Calculated properties

| formula | space group | system | method | computed lowest direct bandgap [eV] | measured |
|---|---|---|---|---|---|
| ordered Mg0.4Cd0.6Te | R3m, rhombohedral | +2% uniaxial strain parallel to [0001] | r²SCAN | 1.587 | Mg0.4Cd0.6Te (alloy, F-43m): band gap 2.35 eV (film, 5 K) |
| tetragonal zirconium(IV) oxide | - | +2% uniaxial strain parallel to [110] | GW (G₀W₀@PBE) | 5.478 | ZrO2 (tetragonal, P42/nmc): smallest direct gap 5.87 eV (film, nanostructure, 5 nm layers in Al2O3 nanolaminate, Al2O3 absorption subtracted, optical transmission and reflection) |
| WMoSe4 | - | sheet, +2% biaxial strain in its plane | HSE06@PBE | 1.705 | - |
| Cd4SSe2Te | P3m1 | - | r²SCAN | 0.491 | - |
| Ba2TiSnO6 | P4/mmm | +1% biaxial strain in the (001) plane | PBE | 1.822 | - |
| SnO2 | C2/c | - | HSE06@PBE | 2.749 | SnO2 (P42/mnm): band gap 3.5 eV (approximate) |
| As2Sb2SeTe5 | Cm, monoclinic | - | HSE06@PBE | 0.310 | - |
| rock-salt lithium fluoride | - | - | GW (G₀W₀@LDA) | 13.57 | band gap 13.6 eV (direct, at zone centre) |